Computed values

When Si4CSn3 (#6) is calculated with DFT (PBEsol), the mean atomic volume is 22 Å³/atom.
We ran r2SCAN meta-GGA on BaCaTi2O6 (#123) (uniaxial strain ε = +1% along [110]) and found that its mean atomic volume is 12 Å³/atom.
We ran DFT (PBEsol) on fluorite-type CoSi2 (Fm-3m) (+2.4% uniaxial strain along [111]) and found that its mean atomic volume is 13 Å³/atom. In experiments on unstrained CoSi2 (Fm-3m), the volume is 12.87 Å³/atom (diffraction).
We ran GFN1-xTB (tight binding) on corundum-type Ga2O3 and found that its mean atomic volume is 10 Å³/atom. As measured, Ga2O3 (C2/m) has a volume of 10.44 Å³/atom (273 K, diffraction).